{"compound": "2H-WS2", "system": "at 1.5 GPa", "experimental value": "WS2 (P63/mmc) at ambient pressure: band gap = 1.38 eV", "method": "mBEEF", "calculated band gap [eV]": 1.1}
{"compound": "lithium niobite (LiNbO2)", "system": "+2% biaxial strain in the (10-10) plane, other dimensions held", "method": "HSE06", "calculated band gap [eV]": 2.3}
{"compound": "tetragonal In2AlGaSe4", "space_group": "I-42m", "method": "SCAN+rVV10", "calculated band gap [eV]": 0.0}
{"compound": "tetragonal RbCdAs", "space_group": "P4/nmm", "method": "r2SCANh", "calculated band gap [eV]": 1.0}